We ran r2SCAN on PbMg₇S₆Se₂ [P3m1] (remark: doubtful) and found that its hole mass (harmonic mean over directions) is 4.372 m_e.

We ran r2SCAN on ordered Na₀.₈Li₀.₂I [R3̄m] (-2% biaxial strain in the (11-20) plane) and found that its volume is 31.5 Å³ per atom.

When chalcopyrite-type ZnSiP₂ (-2.4% biaxial strain in the (110) plane) is calculated with r2SCAN, the volume is 18.3 Å³ per atom.

When Fe13Ge3 [Pm-3m] (+3% uniaxial strain along [111]) is calculated with PBEsol, the net moment is 1.58 μB per atom.

We ran HSE06 on PbTaNO₂ [Imma] (on the lattice of BaTaNO2) and found that its calculated smallest direct gap is 1.772 eV and its hole mass (harmonic mean over directions) is 0.374 m_e.

When MgAl2O4 [Cmcm] is calculated with SevenNet-l3i5+D3(BJ) (machine-learned potential), the bulk modulus is 204 GPa. Experiment gives MgAl2O4 (Cmcm) a bulk modulus of 204 GPa (powder, X-ray diffraction in a helium-loaded diamond anvil cell).

We ran rVV10 on SnReS4 [C2/m] (at 2 GPa) and found that its density of states within about 0.2 eV of the Fermi level is 0.630 states/eV per atom and its largest spin moment on one atom is 0.000 μB.

We ran r2SCAN+SOC on Zr₄Ti₄Ag₃Au [I4mm] and found that its energy of formation is -0.15 eV per atom.

We ran LDA on WAu5Pd2 [Fmmm] and found that its calculated band gap is 0.00 eV.

When WNi₄Pd₂Zn [P4̄m2] is calculated with MACE-MPA-0 (machine-learned potential), the bulk modulus is 180 GPa.

When Co₅Al [P6̄2m] (at 4 GPa) is calculated with PBEsol, the change in volume is -1.763 %.

When LaLuV₂O₈ [I4̄m2] (-2.4% biaxial strain in the (100) plane) is calculated with PBEsol, the calculated smallest direct gap is 3.019 eV.